Computed values

Crystal  Symmetry  Case  Functional  Remark  Result  lab value
orthorhombic TiPtSi  Pnma  -  PBE  -  unit-cell edge length a 6.371 Å; b 3.816 Å; lattice parameter c 7.395 Å; ρ_calc 10.01 g/cc; average nearest-neighbor distance 2.484 Å; minimum nearest-neighbour distance 2.402 Å  a = 6.336, b = 3.802, c = 7.337 Å (powder XRD, on the paper's own axes)
orthorhombic ZrTiN  Cmmm  (010) surface plane, 15.4 Å thick layer  LDA  doubtful: it includes the strain energy of another functional's geometry  surface energy σ 2.93 J/m^2  -
rhodium  -  thin (0001)-oriented layer, thickness ≈ 11 Å  PBEsol  -  unit-cell edge length a 2.696 Å; average nearest-neighbor distance 2.640 Å; vertical distance between the top and bottom atoms 8.561 Å  -
orthorhombic TiNb  Cmmm  (100) surface plane, 9.8 Å thick layer  revPBE+SOC  -  work function Φ 3.35 eV  -